crystal	space group	expt.	theory	result
antiperovskite SnBa3O	-	volume = 32.34 Å³/atom (diffraction)	PBEsol	mean atomic volume 31.8 Å³/atom
Ca2Zn3Ge	Pmc21	-	BEEF-vdW	calculated electronic band gap 0.00 eV